Computed values

hexagonal InCaGe in P6₃/mmc; HISS; calculated bandgap: 0.00 eV
monoclinic Ta₂O₅ in C2/m; r2SCAN; average volume per atom: 17.5 Å³ per atom [observed: Ta2O5 (Pmmm): volume = 12.73 Å³/atom (diffraction)]
monoclinic Pd₃Ni₃Na₄ in Cm; HISS (remark: doubtful: the cell isn't fully relaxed); net spin moment: 0.31 Bohr magnetons per atom
rhombohedral RbSbTe₂ in R3m; MS2; calculated bandgap: 0.73 eV
tetragonal AlAgSe₂ in P4̄m2; SG4; calculated direct band gap: 0.705 eV [observed: AlAgSe2 (chalcopyrite, I-42d): band gap = 2.55 eV]
cubic CoFeCrSi in F4̄3m; PBEsol+DMFT; largest paramagnetic-state d-shell local moment at long times: 1.892 μ_B; largest instantaneous d-shell magnetic moment: 2.591 μ_B
orthorhombic Ga₃In₂P₂As₃ in Imm2; HSE06; heat of formation: -0.40 eV/atom
rhombohedral AlZnSbTe in R3m; LAK (remark: doubtful: it includes the strain energy of another functional's geometry); heat of formation: -0.41 eV/atom
orthorhombic Mg₃Se₂Te in Imm2; PET-MAD-S 1.6 (machine-learned potential); G_VRH: 15.97 GPa; Young's modulus (Voigt–Reuss–Hill average): 42.68 GPa; Poisson's ratio νH in the Hill approximation: 0.336; longitudinal wave velocity of the polycrystalline aggregate: 4.320 km/s; speed of sound (shear waves, polycrystal): 2.148 km/s; Debye characteristic temperature from elastic data: 234.5 K
cubic VAlO₄ in F4̄3m; r2SCAN (remark: without LO-TO splitting); highest-frequency Γ mode without LO–TO splitting: 1055 cm-1
chalcostibite CuSbS2 in Pnma, +3.6% uniaxial strain along [100]; PET-OMat-S (machine-learned potential); ΔE vs. the undeformed cell: 6.690 meV/atom; tension-positive uniaxial stress: 2.825 GPa
cubic SnCu₄Ca in F4̄3m; PBEsol+D3(BJ); average volume per atom: 14.5 Å³ per atom
LaNb2Ru3 in P4/mmm; WC; calculated bandgap: 0.00 eV
BaScLiSSe2 in Cmcm, +1% biaxial strain in the (100) plane; r2SCAN; static k value: 17.8
rhombohedral Zn₃SnSe₂Te₂ in R3m; N12; calculated direct band gap: 0.493 eV
InGa2Al3As4BiSb in Cm; HSE06; hole effective mass mh* harmonically averaged over directions: 0.159 m₀; mixing enthalpy with respect to Cm InGa₂Al₃As₄Sb₂ and Cm InGa₂Al₃As₄Bi₂: 1.447 meV/atom
Cu2TlAlS4 in I-4; GW (G0W0@r2SCAN); calculated bandgap: 0.57 eV
GeSi7 in P3m1, -0.5% biaxial strain in the (10-10) plane; HSE06; calculated bandgap: 0.89 eV
NbVCo10 in C2/m; r2SCAN (remark: doubtful); heat of formation: 0.00 eV/atom
Ga2NP in R3m, +1% uniaxial strain along [1-100]; HISS; calculated bandgap: 0.00 eV
rhombohedral AlLaO₃ in R3̄c, biaxially strained by -3% in the (0001) plane; HISS; calculated direct band gap: 5.658 eV [observed: unstrained AlLaO3 (perovskite, R-3c): band gap = 5.6 eV]
trigonal Al₂GaAg₂ in P3̄m1; LDA; density of states within about 0.2 eV of the Fermi energy: 0.343 states/eV per atom
BaSrAg2Zn2 in P-3m1; WC (remark: doubtful); density of states within about 0.2 eV of the Fermi energy: 0.612 states/eV per atom
hexagonal BaKSb in P6₃/mmc; PET-OMAD-S (machine-learned potential) (remark: without LO-TO splitting); highest-frequency Γ mode without LO–TO splitting: 131 cm-1
rhombohedral AgCNS in R3m, +0.5% strain applied along the [11̄00] axis; PBEsol; ΔE vs. the undeformed cell: 0.021 meV/atom; tension-positive uniaxial stress: 0.062 GPa
Ba4PtP in P2/m, -0.5% biaxial strain in the (010) plane; HSE06 (remark: without LO-TO splitting); highest-frequency Γ mode without LO–TO splitting: 207 cm-1
trigonal InSiCN in P3m1; PBEsol; speed of sound (shear waves, polycrystal): 4.205 km/s; Debye characteristic temperature from elastic data: 599.6 K
orthorhombic NbSi₃CGe₃ in Amm2; PET-OMAD-S (machine-learned potential) (remark: without LO-TO splitting); highest-frequency Γ mode without LO–TO splitting: 768 cm-1
rhombohedral WMo₃O₆ in R3; HSE06; average volume per atom: 10.3 Å³ per atom
rhombohedral YbOCl in R3̄m, pressurized to 4 GPa; HSE06+D3(BJ); average volume per atom: 16.8 Å³ per atom
La4O in Pm-3m; OFR2; density of states within about 0.2 eV of the Fermi energy: 1.189 states/eV per atom
tetragonal SnAlCo₂Fe₈ in I4/mmm; r2SCAN; average volume per atom: 12.5 Å³ per atom